## FeScGaAlN$_{4}$ (P3m1)
DFT-r2SCAN results
remark: the magnetic order is undecided
maximum local moment m$_{max}$: 3.25 μ_B
μ_0M_s: 0.00 T
absolute DOS spin polarization at E$_{F}$: 0.00 %

## CuZr2O5 (C2)
DFT-r2SCAN results
maximum local moment m$_{max}$: 0.65 μ_B
μ_0M_s: 0.00 T
energy advantage of parallel spin alignment over the best alternative arrangement: -39 meV per magnetic atom

## Zn$_{2}$Nb$_{2}$Te$_{5}$ (Cm)
r2SCAN+rVV10 results
maximum local moment m$_{max}$: 0.58 μ_B
μ_0M_s: 0.05 T
energy advantage of parallel spin alignment over the best alternative arrangement: 2 meV per magnetic atom

## Mg$_{2}$NiRh$_{5}$Si$_{2}$ (P4/mbm)
DFT-PBEsol results
maximum local moment m$_{max}$: 0.72 μ_B
μ_0M_s: 0.10 T
absolute DOS spin polarization at E$_{F}$: 50 %
energy advantage of parallel spin alignment over the best alternative arrangement: 10 meV per magnetic atom

## Co2Ga3 (P4)
DFT-r2SCAN results
maximum local moment m$_{max}$: 1.97 μ_B
μ_0M_s: 0.00 T
absolute DOS spin polarization at E$_{F}$: 0.00 %
energy advantage of parallel spin alignment over the best alternative arrangement: -5 meV per magnetic atom

## Sm$_{2}$PdGeRu$_{2}$O$_{12}$ (P312)
r2SCAN+rVV10 results
remark: 4f moments left out
maximum local moment m$_{max}$: 1.56 μ_B
μ_0M_s: 0.00 T
energy advantage of parallel spin alignment over the best alternative arrangement: -16 meV per magnetic atom

## Co$_{4}$PdZn$_{5}$ (P2$_{1}$)
DFT-PBEsol results
maximum local moment m$_{max}$: 1.33 μ_B
μ_0M_s: 0.45 T
absolute DOS spin polarization at E$_{F}$: 10 %
energy advantage of parallel spin alignment over the best alternative arrangement: 24 meV per magnetic atom

## FePO$_{4}$ (I$\bar{4}$)
r2SCAN+U results
maximum local moment m$_{max}$: 3.86 μ_B
μ_0M_s: 0.00 T
energy advantage of parallel spin alignment over the best alternative arrangement: -15 meV per magnetic atom
experiment: FePO4 (Pnma): ordered moment = 4.15 μB (for Fe, at 2 K, by neutron diffraction, on a powder)

## ZrNb$_{3}$Fe$_{8}$ (P$\bar{3}$m1)
DFT-r2SCAN results
maximum local moment m$_{max}$: 2.60 μ_B
μ_0M_s: 1.17 T
absolute DOS spin polarization at E$_{F}$: 29 %
energy advantage of parallel spin alignment over the best alternative arrangement: 9 meV per magnetic atom

## ScCr$_{2}$W$_{2}$O$_{3}$F$_{9}$ (R32)
r2SCAN+U results
maximum local moment m$_{max}$: 2.32 μ_B
μ_0M_s: 0.00 T
energy advantage of parallel spin alignment over the best alternative arrangement: -15 meV per magnetic atom

## La2V5Sb3 (R-3m)
r2SCAN+rVV10 results
maximum local moment m$_{max}$: 1.70 μ_B
μ_0M_s: 0.02 T
absolute DOS spin polarization at E$_{F}$: 5 %

## Sc3ZrCo3Pd4Sn4 (R3m)
DFT-r2SCAN results
remark: the magnetic order is undecided
maximum local moment m$_{max}$: 1.73 μ_B
μ_0M_s: 0.00 T
absolute DOS spin polarization at E$_{F}$: 0.00 %
energy advantage of parallel spin alignment over the best alternative arrangement: -6 meV per magnetic atom

## CoGaAl (P4mm)
DFT-r2SCAN results
maximum local moment m$_{max}$: 0.72 μ_B
μ_0M_s: 0.00 T
absolute DOS spin polarization at E$_{F}$: 3 %
energy advantage of parallel spin alignment over the best alternative arrangement: -12 meV per magnetic atom

## CuTiTeO$_{5}$ (C2/m)
r2SCAN+rVV10 results
maximum local moment m$_{max}$: 0.63 μ_B
μ_0M_s: 0.00 T
energy advantage of parallel spin alignment over the best alternative arrangement: -20 meV per magnetic atom

## 1T-VSe2 (P-3m1)
r2SCAN+rVV10 results
remark: the magnetic order is undecided
maximum local moment m$_{max}$: 1.23 μ_B
μ_0M_s: 0.20 T
absolute DOS spin polarization at E$_{F}$: 83 %
energy advantage of parallel spin alignment over the best alternative arrangement: 3.2 meV per magnetic atom

## PaIr$_{3}$B$_{2}$ (P6/mmm)
DFT-r2SCAN results
maximum local moment m$_{max}$: 1.49 μ_B
μ_0M_s: 0.00 T
absolute DOS spin polarization at E$_{F}$: 0.00 %
energy advantage of parallel spin alignment over the best alternative arrangement: -32 meV per magnetic atom

## YZr$_{2}$Te$_{3}$ (Imm2)
r2SCAN+rVV10 results
remark: the magnetic order is undecided
maximum local moment m$_{max}$: 0.20 μ_B
μ_0M_s: 0.00 T
absolute DOS spin polarization at E$_{F}$: 30 %
energy advantage of parallel spin alignment over the best alternative arrangement: 0.0 meV per magnetic atom

## CaLa2IrO6 (P21/c)
DFT-r2SCAN results
remark: the magnetic order is undecided
maximum local moment m$_{max}$: 0.49 μ_B
μ_0M_s: 0.08 T
energy advantage of parallel spin alignment over the best alternative arrangement: 1 meV per magnetic atom

## Cr$_{4}$Si$_{3}$ (C2/m)
DFT-r2SCAN results
remark: the magnetic order is undecided
maximum local moment m$_{max}$: 2.74 μ_B
μ_0M_s: 0.04 T
absolute DOS spin polarization at E$_{F}$: 4 %
energy advantage of parallel spin alignment over the best alternative arrangement: -44 meV per magnetic atom

## Cu$_{2}$FeAlO$_{4}$ (R$\bar{3}$m)
r2SCANh results
maximum local moment m$_{max}$: 3.97 μ_B
μ_0M_s: 0.69 T

## Cu$_{2}$Mg$_{4}$V$_{2}$O$_{11}$ (C2/m)
DFT-HSE06 results
maximum local moment m$_{max}$: 0.73 μ_B
μ_0M_s: 0.00 T
energy advantage of parallel spin alignment over the best alternative arrangement: -41 meV per magnetic atom

## Ba$_{2}$CuZrN$_{3}$ (Cmcm)
DFT-r2SCAN results
remark: the magnetic order is undecided
maximum local moment m$_{max}$: 0.05 μ_B
μ_0M_s: 0.01 T
absolute DOS spin polarization at E$_{F}$: 20 %

## Mn$_{3}$FeRe$_{3}$F$_{21}$ (Cc)
r2SCAN+U results
maximum local moment m$_{max}$: 4.17 μ_B
μ_0M_s: 0.00 T

## Co$_{5}$Ir$_{2}$Ga (Amm2)
DFT-r2SCAN results
maximum local moment m$_{max}$: 2.02 μ_B
μ_0M_s: 1.30 T
absolute DOS spin polarization at E$_{F}$: 57 %
energy advantage of parallel spin alignment over the best alternative arrangement: 67 meV per magnetic atom

## SrCa$_{2}$BiN$_{3}$ (P4mm)
DFT-r2SCAN results
maximum local moment m$_{max}$: 0.26 μ_B
μ_0M_s: 0.00 T
absolute DOS spin polarization at E$_{F}$: 0.00 %
energy advantage of parallel spin alignment over the best alternative arrangement: -14 meV per magnetic atom

## MoMn$_{3}$Al$_{2}$C$_{2}$ (P3m1)
DFT-r2SCAN results
remark: the magnetic order is undecided
maximum local moment m$_{max}$: 2.37 μ_B
μ_0M_s: 0.00 T
absolute DOS spin polarization at E$_{F}$: 0.00 %
energy advantage of parallel spin alignment over the best alternative arrangement: -18 meV per magnetic atom

## Sr$_{3}$Y$_{2}$P$_{4}$ (I4/mmm)
DFT-r2SCAN results
maximum local moment m$_{max}$: 0.16 μ_B
μ_0M_s: 0.02 T
absolute DOS spin polarization at E$_{F}$: 45 %
energy advantage of parallel spin alignment over the best alternative arrangement: 5 meV per magnetic atom

## Mn4SiO10 (P42/mnm)
r2SCAN+U results
maximum local moment m$_{max}$: 2.52 μ_B
μ_0M_s: 0.00 T
energy advantage of parallel spin alignment over the best alternative arrangement: -31.1 meV per magnetic atom

## Fe$_{3}$As (P6$_{3}$/mmc)
DFT-PBEsol results
maximum local moment m$_{max}$: 2.00 μ_B
μ_0M_s: 1.51 T
absolute DOS spin polarization at E$_{F}$: 25 %
energy advantage of parallel spin alignment over the best alternative arrangement: 15 meV per magnetic atom

## Mg3RuO5 (Cc)
DFT-r2SCAN results
maximum local moment m$_{max}$: 0.97 μ_B
μ_0M_s: 0.00 T
energy advantage of parallel spin alignment over the best alternative arrangement: -38.2 meV per magnetic atom

## Mg$_{2}$CoSe$_{3}$ (Cmc2$_{1}$)
DFT-r2SCAN results
maximum local moment m$_{max}$: 2.39 μ_B
μ_0M_s: 0.00 T
energy advantage of parallel spin alignment over the best alternative arrangement: -35 meV per magnetic atom

## Nb3V2Ge (P42/mmc)
DFT-r2SCAN results
remark: the magnetic order is undecided
maximum local moment m$_{max}$: 1.16 μ_B
μ_0M_s: 0.00 T
absolute DOS spin polarization at E$_{F}$: 0.00 %